DFT-PBEsol predicts that CrMoO6 (space group P4mm) has a ρ of 3.769 g/cm³, a mean nearest-neighbour distance of 1.710 Å, a cell parameter a of 5.062 Å and an avg. NN distance at the Cr site (5 neighbors) of 1.739 Å.
DFT-PBEsol predicts that Al4As3Sb (space group Amm2) has a ρ of 3.857 g/cm³, a cell parameter a of 4.106 Å and an avg. NN distance at the Al site (4 neighbors) of 2.515 Å.
DFT-PBEsol gives CaAgScN2 (space group R3m) a ρ of 5.008 g/cm³, a mean nearest-neighbour distance of 2.208 Å, a cell parameter a of 3.447 Å, a c of 21.36 Å and an avg. NN distance at the Ag site (3 neighbors) of 2.234 Å.
DFT-PBE gives cubic BaPbO3 (space group Pm-3m) a ρ of 7.916 g/cm³, a mean nearest-neighbour distance of 2.355 Å, a cell parameter a of 4.350 Å and an avg. NN distance at the Pb site (6 neighbors) of 2.175 Å. Experimentally, it has a density of 8.3 g/cm³ (perovskite) and a = 4.273 Å (cubic perovskite).
DFT-r2SCAN gives Co2AlO4 (space group Imma) (remark: not the ground state) a ρ of 5.114 g/cm³, a mean nearest-neighbour distance of 1.915 Å, a cell parameter a of 5.657 Å, a lattice parameter b of 5.722 Å, a c of 8.379 Å and an avg. 1NN shell distance (Co site) of 1.966 Å.
PBE+D3(BJ) predicts that AsPN2Br4 (space group Cm) has a ρ of 3.327 g/cm³, a mean nearest-neighbour distance of 1.959 Å, a cell parameter a of 7.209 Å, a lattice parameter b of 12.70 Å, a c of 4.946 Å and a cell angle beta (conventional cell) of 90.41 deg.
DFT-PBEsol predicts that CsRbPb2I6 (space group P4/mmm) has a ρ of 4.772 g/cm³, a mean nearest-neighbour distance of 3.373 Å, a cell parameter a of 6.224 Å, a c of 12.52 Å and an avg. NN distance at the I site (2 neighbors) of 3.118 Å.
DFT-PBEsol gives B2NAs (space group R3m) a ρ of 4.735 g/cm³, a mean nearest-neighbour distance of 1.714 Å, a cell parameter a of 3.003 Å, a c of 14.89 Å and an avg. NN distance at the As site (4 neighbors) of 1.968 Å.
DFT-PBEsol gives M'-type yttrium tantalate a ρ of 7.661 g/cm³, a mean nearest-neighbour distance of 1.977 Å, a cell parameter a of 5.100 Å, a lattice parameter b of 5.412 Å, a c of 5.281 Å and a cell angle beta (conventional cell) of 96.72 deg. When it is measured, a = 5.11, c = 5.292 Å (XRD, on the paper's own axes). When YTaO4 (M' monoclinic, P2/c) is measured, the density is 7.55 g/cm³ (lightly doped phosphor).
rVV10 gives cobalt dichloride (CoCl2) (space group P-3m1) a ρ of 3.474 g/cm³, a mean nearest-neighbour distance of 2.455 Å, a cell parameter a of 3.563 Å, a c of 5.643 Å and an avg. NN distance at the Co site (6 neighbors) of 2.455 Å. Measurements on CoCl2 (hexagonal, R-3m) find a density of 3.36 g/cm³ (298 K).
DFT-r2SCAN gives HgMgSe2 (space group P3m1) (P3m1 ordered phase, 12% dissimilar pairs) a ρ of 5.688 g/cm³, a mean nearest-neighbour distance of 2.615 Å, a cell parameter a of 4.294 Å and a c of 27.99 Å.
DFT (LDA) gives BaLiTeF (space group P4/nmm) a ρ of 5.282 g/cm³, a mean nearest-neighbour distance of 2.669 Å, a cell parameter a of 4.414 Å, a c of 9.388 Å and an avg. NN distance at the Li site (4 neighbors) of 2.737 Å.